First-principles data

When TiO2 (P42/mnm) is measured, the volume is 10.41 Å³/atom (diffraction). When TiO2-II [Pbcn] (no spin) is calculated with r²SCAN+U, the volume is 10.3 Å³/atom.
When Th2In [I4/mcm] is calculated with DFT (r2SCAN), the incompressibility is 68 GPa.
When CoMn4Cr3F20 [#2] is calculated with r²SCAN+U, the volume is 12.9 Å³/atom.
We ran DFT (r2SCAN) on Mn3GeB [#221] and found that its net magnetization is 2.12 μB/atom.
We ran DFT (r2SCAN) on V3NiH8 [Pm-3m] (no spin) and found that its density is 5.02 g/cc, its cohesive energy (E_coh) is 3.23 eV atom⁻¹ and its D(EF) is 0.463 per eV per atom.
We ran DFT (r2SCAN) on Sr2CoN2 [#139] and found that its calculated min. direct gap is 0.78 eV.
When NdZn3As3 [#194] is calculated with DFT (r2SCAN), the volume is 22.0 Å³/atom.
When CsCuF4 [#129] is calculated with DFT (r2SCAN), the formation enthalpy is -2.16 eV atom⁻¹.
Measurements on Zr2Ni (I4/mcm) find a Young's modulus of 76.82 GPa (polycrystal, film, nanoindentation). When Zr2Ni [Fddd] is calculated with DFT (PBE), the modulus of rigidity is 24.5 GPa and the tensile modulus is 69 GPa.
As measured, SmN (Fm-3m) has a volume of 15.89 Å³/atom (diffraction). We ran DFT (PBE) on samarium(III) nitride [#225] and found that its volume is 16.3 Å³/atom.
We ran DFT (PBEsol) on ZrVGe [#139] and found that its volume is 16.5 Å³/atom.
When NbIBr3 [#2] is calculated with hybrid DFT (HSE06), the calculated VBM–CBM gap is 1.34 eV.
When LuTiSi [#129] is calculated with DFT (r2SCAN), the largest atom-resolved magnetic moment is 0.67 μ_B, the Js is 0.11 T, the magnitude of the spin polarisation of the Fermi-level density of states is 29 % and the lowest energy among non-FM spin configurations, referenced to FM is 13 meV per magnetic atom.
We ran DFT (r2SCAN) on VMnP2 [#31] and found that its largest atom-resolved magnetic moment is 3.27 μ_B, its Js is 0.00 T, its magnitude of the spin polarisation of the Fermi-level density of states is 0.0 % and its lowest energy among non-FM spin configurations, referenced to FM is -25 meV per magnetic atom.
When GdMo2BeB5 [#194] is calculated with DFT (r2SCAN), the largest atom-resolved magnetic moment is 6.98 μ_B, the Js is 0.00 T, the magnitude of the spin polarisation of the Fermi-level density of states is 0.0 % and the lowest energy among non-FM spin configurations, referenced to FM is -2 meV per magnetic atom.
When cadmium pyrosulfate [#4] is calculated with r²SCANh, the volume is 15.1 Å³/atom.
We ran DFT (PBE) on TiBN [#63] and found that its formation enthalpy is -1.07 eV atom⁻¹.
We ran hybrid DFT (HSE06) on CsAlGeSi4 [#119] and found that its calculated VBM–CBM gap is 0.00 eV.
When WIrB4 [Pmmn] (no spin) is calculated with DFT (r2SCAN), the formation enthalpy is -0.27 eV atom⁻¹.
As measured, KMgBi (P4/nmm) has a band gap of 0.02 eV (single crystal, 5.2 K, scanning tunnelling spectroscopy). We ran hybrid DFT (HSE06) on KMgBi [#129] and found that its calculated VBM–CBM gap is 0.98 eV.
We ran DFT (r2SCAN) on BaOsO3 [#221] and found that its density is 9.55 g/cc, its energy relative to the most stable decomposition products is 92 meV atom⁻¹, its cohesive energy (E_coh) is 5.64 eV atom⁻¹ and its D(EF) is 0.20 per eV per atom.
Experimentally, Ag2GeS3 (Cmc21) has a smallest direct gap of 2.13 eV (powder, UV-vis diffuse reflectance). Experimentally, Ag2GeS3 (orthorhombic, Cmc21) has a density of 4.828 g/cm³ (calculated from lattice parameters, X-ray). We ran hybrid DFT (HSE06) on Ag2GeS3 [#9] and found that its calculated min. direct gap is 2.06 eV and its density is 4.71 g/cc.
We ran DFT (r2SCAN) on LuYNi2Sn [Pmmn] and found that its formation enthalpy is -0.58 eV atom⁻¹.
We ran HSE06 with spin-orbit coupling on CsNaS [#129] and found that its HSE06 band gap including spin-orbit coupling is 3.43 eV, its valence-band-edge spin splitting calculated with HSE06 is 0.000 meV, its αR (VBM, HSE06) is 0.00 eV Å, its CBM spin splitting (HSE06) is 0.000 meV, its Rashba spin-orbit coupling parameter at the bottom of the conduction band in HSE06 is 0.00 eV Å and its valley splitting Δv of the valence band edge at the HSE06 level is 0.000 meV.